LiTl3Mo2O8 (P63mc): theory against experiment

Volume. Calculations give 18.27 Å³/atom with HSE06 and 17.61 Å³/atom with r2SCAN. In the lab it is 17.64 Å³/atom (298 K, diffraction).